Computed values

When a Ti-for-Bi substitution (Ti(Bi)) (site 2 of 2) in Bi₂FeAlO₆ [R3] (1 of 8 replaced) is calculated with DFT (r2SCAN) (remark: not the ground state), the unit-cell parameter a is 5.445 Å, the c lattice constant is 13.53 Å, the mean dopant–neighbour distance over the 6 closest atoms is 2.045 Å and the relative variation of the volume per atom is -2.118 %. When a Cd-for-In substitution (Cd(In)) (6-fold site) in InGaS₃ [Cm] (x_Cd = 16.7%) is calculated with DFT (PBE), the unit-cell parameter a is 17.09 Å, the lattice parameter b is 3.765 Å, the c lattice constant is 7.251 Å, the mean dopant–neighbour distance over the 6 closest atoms is 2.695 Å and the relative variation of the volume per atom is 3.547 %. When As substituting for Si in C40 NbSi2 [P6422] (16.7% As) is calculated with DFT (r2SCAN), the unit-cell parameter a is 4.825 Å, the c lattice constant is 6.606 Å, the mean dopant–neighbour distance over the 14 closest atoms is 2.881 Å and the relative variation of the volume per atom is 1.828 %. We ran DFT (PBEsol) on B substituting for Si (site 1 of 2) in TaNbSi2C4 [P3m1] (1 in 8) and found that its unit-cell parameter a is 3.172 Å, its c lattice constant is 10.93 Å, its mean dopant–neighbour distance over the 4 closest atoms is 1.777 Å and its relative variation of the volume per atom is -2.018 %. We ran DFT (LDA) on a Ni-for-Co substitution (Ni(Co)) (site 2 of 2) in TaWCo₆ [P-6m2] (biaxial ε∥ = +0.75% on (0001), 16.7% Ni) and found that its unit-cell parameter a is 5.070 Å, its c lattice constant is 4.027 Å, its mean dopant–neighbour distance over the 12 closest atoms is 2.507 Å and its relative variation of the volume per atom is 0.279 %. We ran DFT (r2SCAN) on ordered Ge₀.₅Si₂.₅N₄ [Pm] and found that its unit-cell parameter a is 7.659 Å, its lattice parameter b is 2.934 Å, its c lattice constant is 7.684 Å and its lattice angle β of the conventional cell is 119.8 °. We ran DFT (PBEsol) on Hf₂ReZn [Fm-3m] and found that its unit-cell parameter a is 6.512 Å, its density ρ is 14.64 g/cm3, its mean nearest-neighbor separation is 2.820 Å and its shortest nearest-neighbor distance is 2.820 Å. When Ti₄CN₃ [P4/mmm] is calculated with DFT (PBE), the unit-cell parameter a is 3.017 Å and the c lattice constant is 8.539 Å. When a sheet of GeCrTe₃ is calculated with DFT (PBE), the unit-cell parameter a is 6.892 Å, the mean nearest-neighbor separation is 2.612 Å, the vertical distance between the top and bottom atoms is 3.445 Å and the mean separation ⟨d⟩ between germanium and its 4 closest neighbors is 2.572 Å. When BaThTe4 [C2/m] is calculated with DFT (r2SCAN), the unit-cell parameter a is 16.31 Å, the lattice parameter b is 6.512 Å and the c lattice constant is 10.52 Å. Experimentally, it has b = 6.38 Å (100 K, X-ray diffraction, on the paper's own axes). We ran rev-vdW-DF2 on a S-for-Br substitution (S(Br)) in MnNbBr₆ [P-31m] (x_S = 16.7%) and found that its unit-cell parameter a is 6.494 Å, its c lattice constant is 6.223 Å, its mean dopant–neighbour distance over the 2 closest atoms is 2.337 Å and its relative variation of the volume per atom is -1.197 %. When GaAl2BP4 [Pmm2] is calculated with DFT (r2SCAN), the unit-cell parameter a is 3.663 Å, the lattice parameter b is 3.679 Å and the c lattice constant is 10.72 Å. When Co₃NiSi₈ [Pm-3m] is calculated with DFT (PBEsol), the unit-cell parameter a is 5.323 Å. When MgInAl2Si2 [Pmn21] is calculated with DFT (LDA), the unit-cell parameter a is 4.001 Å, the lattice parameter b is 7.287 Å, the c lattice constant is 7.519 Å, the density ρ is 3.776 g/cm3, the mean nearest-neighbor separation is 2.639 Å and the shortest nearest-neighbor distance is 2.524 Å. When marcasite-type ruthenium diantimonide is calculated with DFT (PBE), the unit-cell parameter a is 6.019 Å, the lattice parameter b is 6.743 Å and the c lattice constant is 3.223 Å. Experiment gives RuSb2 (Pnnm) a = 5.951, b = 6.674, c = 3.179 Å (X-ray diffraction, on the paper's own axes). When a B-for-C substitution (B(C)) (next to 2 Hf and 4 Ta) in Hf₃Ta₂C₅ [Immm] (x_B = 10%) is calculated with DFT (PBEsol), the unit-cell parameter a is 3.219 Å, the lattice parameter b is 4.557 Å, the c lattice constant is 16.11 Å, the mean dopant–neighbour distance over the 6 closest atoms is 2.292 Å and the relative variation of the volume per atom is 0.868 %. When ordered Hf₀.₇₅Zr₀.₂₅S₂ [C2/m] is calculated with PBE+D3(BJ), the unit-cell parameter a is 13.08 Å, the lattice parameter b is 3.614 Å, the c lattice constant is 12.51 Å, the density ρ is 5.643 g/cm3, the mean nearest-neighbor separation is 2.542 Å and the lattice angle β of the conventional cell is 118.5 °. We ran DFT (PBE) on Ge3Si7 [Cm] and found that its unit-cell parameter a is 6.796 Å, its lattice parameter b is 3.924 Å and its c lattice constant is 16.17 Å. When a Br-for-Se substitution (Br(Se)) (site 2 of 4) in Cd₃SSe₂ [Cm] (x_Br = 25%) is calculated with DFT (r2SCAN), the unit-cell parameter a is 15.97 Å, the lattice parameter b is 4.356 Å, the c lattice constant is 10.35 Å, the mean dopant–neighbour distance over the 4 closest atoms is 2.877 Å and the relative variation of the volume per atom is 4.886 %. When hafnium germanate [Cmmm] is calculated with DFT (LDA), the unit-cell parameter a is 6.455 Å, the lattice parameter b is 6.576 Å, the c lattice constant is 3.023 Å, the density ρ is 8.157 g/cm3, the mean nearest-neighbor separation is 1.922 Å and the mean separation ⟨d⟩ between germanium and its 6 closest neighbors is 1.918 Å. When Cu4SeTe3 [P-6m2] is calculated with DFT (PBEsol), the unit-cell parameter a is 4.106 Å and the c lattice constant is 10.38 Å. We ran DFT (r2SCAN) on hexagonal tungsten disilicide and found that its unit-cell parameter a is 4.579 Å and its c lattice constant is 6.611 Å. In the lab, it shows a = 4.614, c = 6.414 Å (CrSi2 type, hexagonal, 300 K). When Hg substituting for Ga in ScInGaN3 [P3m1] (1 in 4) is calculated with DFT (PBE), the unit-cell parameter a is 3.464 Å, the c lattice constant is 8.426 Å, the mean dopant–neighbour distance over the 4 closest atoms is 2.296 Å and the relative variation of the volume per atom is 2.999 %. When vanadium dioxide(R) is calculated with DFT (PBEsol), the unit-cell parameter a is 4.537 Å and the c lattice constant is 2.806 Å. Measurements on it find a = 4.54 Å (rutile, X-ray diffraction). We ran DFT (PBE) on HfNi₂Si₂ [I4/mmm] and found that its unit-cell parameter a is 3.753 Å, its c lattice constant is 9.688 Å, its density ρ is 8.569 g/cm3, its mean nearest-neighbor separation is 2.391 Å and its shortest nearest-neighbor distance is 2.266 Å. We ran DFT (PBEsol) on a Pt-for-Pd substitution (Pt(Pd)) in PdAu [R-3m] (+0.8% equibiaxial strain in (0001) ∥ cubic {111}, replacing 1 in every 16) and found that its unit-cell parameter a is 2.840 Å, its c lattice constant is 13.61 Å, its mean dopant–neighbour distance over the 12 closest atoms is 2.819 Å and its relative variation of the volume per atom is 0.045 %. We ran DFT (r2SCAN) on a Hf-for-Zr substitution (Hf(Zr)) in C15 ZrMo₂ [Fd-3m] (1 of 8 replaced) and found that its unit-cell parameter a is 7.590 Å, its mean dopant–neighbour distance over the 16 closest atoms is 3.176 Å and its relative variation of the volume per atom is -0.250 %. We ran DFT (PBEsol) on β-tin and found that its unit-cell parameter a is 5.822 Å, its c lattice constant is 3.161 Å, its density ρ is 7.357 g/cm3, its mean nearest-neighbor separation is 3.017 Å and its mean separation ⟨d⟩ between tin and its 6 closest neighbors is 3.065 Å. As measured, it has a = 5.83, c = 3.18 Å (β) and a density of 7.31 g/cm³ (white, tetragonal, 298 K). We ran DFT (PBEsol) on ordered Zr₀.₅Ti₀.₅O₂ [I-4m2] (remark: doubtful) and found that its unit-cell parameter a is 3.887 Å and its c lattice constant is 10.14 Å. We ran DFT (r2SCAN) on MgCdHg2Se4 [Pmm2] and found that its unit-cell parameter a is 4.340 Å, its lattice parameter b is 8.669 Å and its c lattice constant is 6.073 Å. We ran DFT (r2SCAN) on CsI3 [Pnma] and found that its unit-cell parameter a is 11.14 Å, its lattice parameter b is 6.973 Å, its c lattice constant is 10.30 Å, its density ρ is 4.264 g/cm3, its mean nearest-neighbor separation is 3.158 Å and its shortest nearest-neighbor distance is 2.886 Å. In experiments on it, a = 11.09, b = 6.86, c = 9.98 Å (diffraction, on the paper's own axes) and the density is 4.47 g/cm³. When Cd₂Hg₄S₃Te₃ [P3m1] is calculated with DFT (PBEsol), the unit-cell parameter a is 4.371 Å and the c lattice constant is 21.48 Å.